Calculated properties

RuPd₅GeSi₂ (Amm2, #38), (110) surface, thickness t = 6.9 Å by HSE06 hybrid DFT -> WF 4.59 eV
RuIr (I41/amd), (110) surface, 5.4 Å film by DFT-LDA -> WF 4.93 eV
Au₃Ag₂In (P-6m2, #187) by SevenNet-l3i5 (machine-learned potential) -> single-crystal elastic constant C44 8.83 GPa, Hill-averaged Poisson ratio 0.458, longitudinal acoustic velocity (polycrystalline average) 2.783 km/s, isotropic aggregate VS 0.775 km/s, elastic Debye temperature θD 98.67 K
MgFe₄Sn₆ (I-42m, #121), (001) surface, thickness t = 9.5 Å by DFT (PBEsol) -> magnetic moment 0.69 Bohr magnetons per atom
AuRhO₂ (P6₃/mmc, #194), (10-10) surface, thickness t = 13.3 Å by r2SCAN+D3(BJ) -> EA 4.80 eV
NiCuIn₃ (P3m1, #156) by PBEsol+DMFT -> maximum long-time d-shell magnetic moment in the paramagnetic phase 0.026 μB, largest unscreened (instantaneous) d-shell local moment 0.933 μB
Pd₅Au₇ (C2/m, #12), (100) surface, thickness t = 6.4 Å by r2SCAN meta-GGA -> mean nearest-neighbor separation 2.802 Å, height difference between the highest and lowest nuclei in the film 4.888 Å, minimum distance between any two atoms 2.731 Å
Na₆P₂SbSe₇ (Cm, #8), close dopant pair by HSE12s -> calculated largest energy gap near the Fermi level 0.873 eV, calculated ε(lowest unoccupied) − ε(highest occupied) 0.873 eV
Hf11ZrFe2Ni2 (Amm2) by PET-OMat-S (machine-learned potential) -> isotropic aggregate VS 1.965 km/s, elastic Debye temperature θD 245.7 K
MnIr₃Al₂ (P-3m1, #164) by HSE06 hybrid DFT -> calculated Eg 0.00 eV
FrCdI₃ (C2/m, #12) by PET-MAD-S 1.6 (machine-learned potential) -> E_f -1.29 eV/atom
TaNb6Mo2 (C2/m), (100) surface, 14.6 Å film by HSEsol -> WF 3.83 eV
ordered Sn₀.₅Ge₂.₅C (Cm, #8) by r2SCAN meta-GGA -> D(E) averaged from about 0.4 eV below to about 0.4 eV above EF 0.039 states/eV per atom
MgPd₈ (I4/mmm, #139) by PET-OMat-S (machine-learned potential) -> V/N 15.4 A^3/atom
Nb₂Co₂In (P4/mbm, #127) by PET-OMat-S (machine-learned potential) (remark: without LO-TO splitting) -> highest Γ-point phonon frequency 279 1/cm
MgHf₂Ni₉ (P4/mmm, #123) by SCAN+rVV10 -> D(E) averaged from about 0.4 eV below to about 0.4 eV above EF 0.571 states/eV per atom, spin polarisation near the Fermi level -37.59 %, maximum site-projected spin moment 0.540 μB
CuV2O6 (P-1), (110) surface, 12.8 Å film by HSE06 hybrid DFT -> magnetic moment 0.11 Bohr magnetons per atom
Ag7Sn3 (C2/m) by vdW-DF-cx (remark: doubtful: it includes the strain energy of another functional's geometry) -> E_f -0.02 eV/atom
LaY₃Si₄ (Cm, #8) by r2SCAN meta-GGA -> V/N 22.8 A^3/atom
InSnSb (P3m1), (11-20) surface, 6.4 Å film by rMS-RPBEl -> D(E) averaged from about 0.2 eV below to about 0.2 eV above EF 0.298 states/eV per atom
wadsleyite (dimagnesium silicate) (Imma, #74), Zn(Si), on 1 of 4 sublattice sites by HSE06 hybrid DFT -> calculated largest energy gap near the Fermi level 4.047 eV, calculated ε(lowest unoccupied) − ε(highest occupied) 1.633 eV, total spin magnetic moment of the cell 2 μB, maximum site-projected spin moment 0.543 μB; vs experiment: undoped Mg2SiO4 (Pnma): optical gap 8.4 eV (optical absorption and reflectivity)
K₃H₂F (I4/mmm, #139), Cl(F), on 1 of 9 sublattice sites by TASK -> calculated largest energy gap near the Fermi level 6.738 eV, calculated ε(lowest unoccupied) − ε(highest occupied) 6.738 eV
LaFe₄Al₈ (I4/mmm, #139), Oᵢ⁰, 26-atom host supercell by r2SCAN meta-GGA -> largest host-atom relaxation distance 0.203 Å
Bi5SbS3Te6, neutral Bi-on-S antisite (site 2 of 3) in a sheet, 30-atom cell by DFT-LDA (remark: doubtful) -> total spin magnetic moment of the cell 0.000 μB, maximum site-projected spin moment 0.000 μB
Nb₆Zn₂Mg₃In (I4mm, #107) by r2SCAN meta-GGA -> D(E) averaged from about 0.4 eV below to about 0.4 eV above EF 0.564 states/eV per atom, ΔE_mix vs. P4/mmm Nb₃ZnIn₂ and P4/mmm Nb₃ZnMg₂ -41.59 meV atom⁻¹
Rb₂AgAuH₆ (I4/mmm, #139), Pt(Au), on 1 of 4 sublattice sites by HSE06 hybrid DFT -> calculated largest energy gap near the Fermi level 2.586 eV, calculated ε(lowest unoccupied) − ε(highest occupied) 0.000 eV
Sr₂Cu₄GeAs₃ (P-4m2, #115), Nᵢ⁰, 30-atom host supercell by r2SCAN+SOC -> D(E) averaged from about 0.4 eV below to about 0.4 eV above EF 0.299 states/eV per atom
VCdI₄, neutral antisite vanadium on the I sublattice (next to 1 Cd and 2 V) in a sheet, 36-atom host supercell by DFT (PBEsol) (remark: doubtful) -> EA 4.27 eV
TaNb2WS8 (Pmm2), O substituting for S (next to 1 Nb and 2 Ta), 1 in 16 by DFT (PBEsol) -> D(E) averaged from about 0.4 eV below to about 0.4 eV above EF 0.508 states/eV per atom
InGaNAs (Cm), P substituting for N (next to 1 Ga and 3 In), 1 in 8 by DFT (PBEsol) -> energy of substitution -0.31 eV
AgAuCdO₄ (P-1, #2) by MACE-MPA-0 (machine-learned potential) -> compression modulus 94 GPa
PbCdSn₃Te₅ (Cm, #8) by DFT (PBEsol) -> D(E) averaged from about 0.4 eV below to about 0.4 eV above EF 0.197 states/eV per atom